When TaNi (P4/mmm) is calculated with r2SCAN+rVV10, the volume per atom is 13.9 Å³ per atom.
When trigonal Sr$_2$TeI$_2$ (P-3m1) (+1% biaxial strain in the (0001) plane) is calculated with rVV10, the volume per atom is 42.5 Å³ per atom.
When chalcopyrite magnesium silicon nitride (+1.5% uniaxial strain along [110]) is calculated with GAM, the volume per atom is 10.7 Å³ per atom.
When trigonal Ru$_3$Ti$_2$Al (P-3m1) is calculated with PBEsol, the volume per atom is 13.8 Å³ per atom.
When tetragonal Ga$_2$BAs$_3$ (I-4m2) is calculated with PET-MAD-S 1.6+D3(BJ) (machine-learned potential), the volume per atom is 19.2 Å³ per atom.
When tetragonal CaCu$_2$P (I-4m2) is calculated with PET-OMat-S (machine-learned potential), the volume per atom is 18.4 Å³ per atom.
When orthorhombic palladium diantimonide (Pnnm) (+2.4% uniaxial strain along [010]) is calculated with SCAN, the volume per atom is 23.7 Å³ per atom. As measured, unstrained PdSb2 (Pa-3) has a volume of 22.51 Å³/atom (diffraction).
When orthorhombic MnCo$_2$Sn$_3$ (Cmmm) (-1% biaxial strain in the (100) plane) is calculated with PBEsol, the volume per atom is 16.9 Å³ per atom.
We ran OFR2 on tetragonal MoAgPt (I4mm) and found that its volume per atom is 15.6 Å³ per atom.
We ran MACE-MPA-0 (machine-learned potential) on SnGe3 (P3m1) and found that its volume per atom is 26.3 Å³ per atom.
We ran r2SCAN+D3(BJ) on triclinic AuPSeS (P1) and found that its volume per atom is 23.3 Å³ per atom.
When monoclinic lithium platinate (C2/m) (+1.5% uniaxial strain along [100]) is calculated with r2SCAN, the volume per atom is 9.3 Å³ per atom.
When trigonal Cu$_2$Ga (P-3m1) is calculated with r2SCAN+SOC, the volume per atom is 12.5 Å³ per atom.
When triclinic AgTeO (P1) (-2% biaxial strain in the (001) plane) is calculated with r2SCAN, the volume per atom is 20.2 Å³ per atom.
We ran rMS-RPBEl on tetragonal BaCaMg (I4mm) and found that its volume per atom is 44.0 Å³ per atom.
When rock-salt scandium monoselenide (+2% biaxial strain in the (001) plane) is calculated with LAK, the volume per atom is 21.8 Å³ per atom. When unstrained ScSe (Fm-3m) is measured, the volume is 20.09 Å³/atom (diffraction).
When K2GaF5 (P4/mmm) is calculated with PBEsol, the volume per atom is 17.0 Å³ per atom.
When Mo2N (P-31m) is calculated with LAK, the volume per atom is 12.6 Å³ per atom. As measured, Mo2N (I41/amd) has a volume of 11.76 Å³/atom (diffraction).
When orthorhombic AgCu$_2$AsS$_4$ (Pmn2$_1$) is calculated with HSE06, the volume per atom is 19.8 Å³ per atom.
When TiMoInC (P-6m2) is calculated with r2SCAN+SOC, the volume per atom is 14.6 Å³ per atom.
When rhombohedral K$_2$BaSrI$_6$ (R3) (-1.5% biaxial strain in the (0001) plane) is calculated with PET-MAD-S 1.6 (machine-learned potential), the volume per atom is 50.0 Å³ per atom.
When Li3YAs2 (P-3m1) is calculated with optB88-vdW, the volume per atom is 17.6 Å³ per atom.
When monoclinic Zr$_3$CN$_2$ (Cm) is calculated with PET-OMAD-S (machine-learned potential), the volume per atom is 12.4 Å³ per atom.
When tetragonal Pd$_3$CuZn$_2$ (P4/mmm) is calculated with HSE06, the volume per atom is 13.9 Å³ per atom.
We ran AM05 on cubic Mg$_3$HgTe$_4$ (P-43m) (+3% uniaxial strain along [001]) and found that its volume per atom is 34.2 Å³ per atom.
When D022 VPt$_3$ (I4/mmm) (+2% biaxial strain in the (100) plane) is calculated with HSE06, the volume per atom is 15.1 Å³ per atom. In the lab, unstrained VPt3 (I4/mmm) shows a volume of 14.58 Å³/atom (diffraction).
When rhombohedral Ca$_2$Pd$_3$Ga (R-3m) is calculated with LDA, the volume per atom is 17.7 Å³ per atom.
We ran AM05 on ZrTi5O6 (P-62m) and found that its volume per atom is 10.4 Å³ per atom.
When Pd2CuSn4 (R-3m) is calculated with HSE06, the volume per atom is 20.8 Å³ per atom.
When rhombohedral CIN (R3m) (at 4 GPa) is calculated with PET-MAD-S 1.6+D3(BJ) (machine-learned potential), the volume per atom is 20.3 Å³ per atom.
When triclinic Bi$_2$Cl$_2$I$_3$Br (P1) is calculated with r2SCAN+D3(BJ), the volume per atom is 39.4 Å³ per atom.
When tetragonal ZrIr$_2$Pd (P4/mmm) is calculated with PBEsol, the volume per atom is 15.3 Å³ per atom.